With r2SCAN, we obtain for orthorhombic YSn2 (space group Cmcm) a density of 6.85 g/cm³, an energy above competing phases of -21 meV/atom, a cohesive energy of 4.16 eV/atom and a states at Fermi level of 0.39 per eV per atom.
With r2SCAN, we obtain for monoclinic Ag2GeTeS2 (space group Cc) a density of 5.31 g/cm³, an energy above competing phases of 50 meV/atom and a cohesive energy of 3.17 eV/atom.
With r2SCAN, we obtain for orthorhombic Tl2GeO3 (space group Cmc2_1) an electronic permittivity by r2SCAN of 4.87.
Calculations on the (101) facet of monoclinic Na4Sn2Bi5 (space group P2/m) with r2SCAN+rVV10 (remark: perhaps lowered by a distortion) yield a surface energy of 0.32 J/m2.
With r2SCAN, we obtain for tetragonal CaC4O4 (space group I4/mcm) a density of 2.50 g/cm³, an energy above competing phases of 347 meV/atom and a cohesive energy of 6.11 eV/atom.
Calculations on monoclinic Mg3Ni2O6 (space group C2/m) with r2SCAN yield a volume of 9.5 Å³/atom.
With HSE06, we obtain for pseudowollastonite-type SrGeO3 (space group C2/c) a calculated least direct gap of 5.36 eV. Experimentally, SrGeO3 (cubic perovskite, Pm-3m) has a smallest direct gap of 3.5 eV.
Calculations on brannerite-type ZnV2O6 (space group C2/m) with HSE06 yield a calculated least direct gap of 3.82 eV. Experiment gives it a smallest direct gap of 2.6 eV (powder, diffuse reflectance).
With phonons alone in r2SCAN, at 300 K, we obtain for orthorhombic Nd3Cu4Sn2Ge2 (space group Immm) a mean free path of electrons at 300 K in r2SCAN of 16.4 nm.
With AMSET without the carriers' screening of phonons (r2SCAN's bands fitted to HSE06's, without spin-orbit coupling), we obtain for Mg3SeS2 (space group P-3m1) (temperature: 600, bands: hse06, carriers: holes, doping: 19) a Seebeck coefficient with 10¹⁹ holes per cm³ at 600 K by AMSET of 458 μV/K, a peak power factor with holes at 600 K by AMSET of 5.2 μW/(cm K²), a peak power factor with holes at 600 K by AMSET along the best axis of 7.7 μW/(cm K²), a ratio of the best axis's peak power factor with holes at 600 K by AMSET to the worst axis's at that doping of 50.7 and a peak figure of merit with holes at 600 K for an assumed lattice of 0.25.
With r2SCAN+rVV10, we obtain for Na4SnO4 (space group P-1) a bulk modulus of 56 GPa.
With r2SCAN, we obtain for rhombohedral Sm2Fe15Al2N3 (space group R-3m) a shear modulus of 88 GPa and a Young's modulus of 222 GPa.
With r2SCAN+U, we obtain for monoclinic Ca2NiTeO6 (space group P2_1/c) a density of 5.18 g/cm³ and an energy above competing phases of -15 meV/atom.
With r2SCAN+rVV10, we obtain for the (101) facet of orthorhombic BiInSe (space group Pnma) a surface energy of 0.48 J/m2.
Calculations on orthorhombic CuSbS2 (space group Pnma) (temperature: 300) with HSE06+D3 yield a lattice thermal conductivity along c at 300 K by the Boltzmann equation in HSE06 of 2.62 W/(m K). Measurements on CuSbS2 (Pnma) find a thermal conductivity of 1.5 W/(m K) (300 K).
Calculations on β-Li2TiO3 (space group C2/c) with HSE06 yield a calculated band gap of 4.86 eV.
Calculations on orthorhombic K2AgSb (space group Cmcm) with r2SCAN yield a density of 3.73 g/cm³, an energy above competing phases of -28 meV/atom and a cohesive energy of 2.29 eV/atom.
Calculations on tetragonal AgCuHgSiS4 (space group I-4) with r2SCAN+rVV10 yield a lattice thermal conductivity along a at 300 K by the Boltzmann equation in r2SCAN of 0.80 W/(m K), a lattice thermal conductivity along b at 300 K by the Boltzmann equation in r2SCAN of 0.80 W/(m K), a lattice thermal conductivity along c at 300 K by the Boltzmann equation in r2SCAN of 0.44 W/(m K), a free path beyond which half of the heat is carried at 300 K by the Boltzmann equation in r2SCAN of 9.3 nm, a mean lattice thermal conductivity with one isotope of each element at 300 K by the Boltzmann equation in r2SCAN of 0.68 W/(m K) and a share of the heat-carrying phonons' scattering that is by four-phonon collisions at 300 K by the Boltzmann equation in r2SCAN of 33.0 %.
Calculations on triclinic Sr3Ca3Ru4O14 (space group P1) with r2SCAN yield a density of 5.55 g/cm³, an energy above competing phases of 20 meV/atom, a cohesive energy of 5.43 eV/atom and a states at Fermi level of 0.19 per eV per atom.
With r2SCAN+rVV10, we obtain for the (10-14) surface of calcite-type InBO3 (space group R-3c) a surface energy of 1.11 J/m2.
With r2SCAN, we obtain for the (111) facet of cubic ScNi2Ge (space group Fm-3m) (no spin) a surface energy of 1.49 J/m2.
Calculations on orthorhombic IrSbS (space group Pca2_1) with the Bethe-Salpeter equation (on r2SCAN's bands) yield a binding energy of the lowest singlet exciton by the Bethe-Salpeter equation of 0.071 eV, a height of the lowest singlet exciton above the lowest triplet of 10.1 meV and a separation of the lowest singlet from the first that isn't dark of 0.000 meV.
With r2SCAN, we obtain for Sr3Ir (space group Cmcm) a shear modulus of 13 GPa and a Young's modulus of 32 GPa.
Calculations on SrMgFe(PO4)2 (space group P-1) with r2SCAN+U yield a shear modulus of 41 GPa and a Young's modulus of 108 GPa.